Compound	Space group	System	Theory	Calculated band-gap energy [eV]	lab value
AsBiO4(001) surface	I41/a, No. 88	slab thickness = 11.9 Å	HSE06@PBE	3.76	-
AgInNaY(110) surface	P4mm, No. 99	slab thickness = 7.7 Å	DFT (PBE)	0.00	-
Ge3PtSr(100) surface	I4mm, No. 107	slab thickness = 9.0 Å	DFT-LDA	0.00	bulk Ge3PtSr (BaNiSn3 type, I4mm): band gap 0 eV (a metal, no gap)
BiSbSnTe4	R3m, No. 160	two-dimensional structure, 2-layer slab	optB88-vdW	0.52	-
GaTe	-	two-dimensional structure	HSE06@PBE	2.05	-
BiI2S2Sb	Pmc21, No. 26	-	PBE+D3(BJ)	1.59	-
SSeW	P-3m1, No. 164	two-dimensional structure, 3-layer slab	HSE06@PBE	1.38	SSeW (P3m1): optical gap 1.84 eV (film, 1 layer, photoluminescence band centre)
ordered AlAs0.5Sb0.5	R3m, No. 160	-	PBE+D3(BJ)	0.57	-
Al2AsGa3P4(010) surface	Cm, No. 8	slab thickness = 5.8 Å	DFT (PBE)	0.38	-
C6Ta5V(100) surface	C2/m, No. 12	slab thickness = 19.8 Å	DFT-LDA	0.00	-
ZrSeTe	P-3m1	sheet, 3 layers	DFT-LDA	0.00	-
ordered Sn0.25Si0.25Ge0.5(11-20) surface	P3m1, No. 156	hydrogen-terminated film, 4.2 Å thick	DFT (PBE)	2.42	-
AlGa2In3N6(10-10) surface	P31m, No. 157	slab thickness = 10.1 Å	HSE06@PBE	1.72	-
AgCa(001) surface	Cmcm, No. 63	slab thickness = 4.6 Å	DFT-LDA	0.00	-
LuS2Se2Ta	Pm, No. 6	two-dimensional structure, 2-layer slab	DFT-LDA	0.00	-
Al4CuRu(11-20) surface	R-3m, No. 166	slab thickness = 4.0 Å	DFT (PBE)	0.00	-